{"formula": "CaCoGa2Al4", "sg": "P4/mmm, #123", "xc": "r²SCAN", "bulk modulus [GPa]": 87}
{"formula": "YOF", "sg": "P4/n", "xc": "r²SCAN", "volume per atom [Å^3/atom]": 14, "experiment": "YOF (R-3m): volume 13.10 Å³/atom (diffraction)"}
{"formula": "Li2Ti5N6", "sg": "R-3m", "xc": "GGA-PBEsol", "computed energy gap [eV]": 0.0}
{"formula": "(111) LiBa4Ge2ON5 surface", "sg": "P-1, #2", "xc": "r²SCAN", "surface energy [J/m^2]": 0.5}
{"formula": "Li2ZnSnTe4", "sg": "I-4, #82", "xc": "r2SCAN+rVV10", "mass per unit volume [g cm⁻³]": 4.75, "decomposition energy (negative if stable) [meV/atom]": 2, "cohesive energy Ec [eV atom⁻¹]": 2.95}
{"formula": "(001) NaCaTi2W2Co4GeAs5 surface", "sg": "Pm, #6", "case": "treated as non-magnetic", "xc": "r²SCAN", "surface energy [J/m^2]": 0.9}
{"formula": "(110) Ta2N surface", "sg": "P42/mnm, #136", "xc": "r²SCAN", "remark": "perhaps lowered by a distortion", "surface energy [J/m^2]": 2.7}
{"formula": "Zr6NbN7", "sg": "R-3, #148", "xc": "GGA-PBEsol", "E_form [eV atom⁻¹]": -1.8}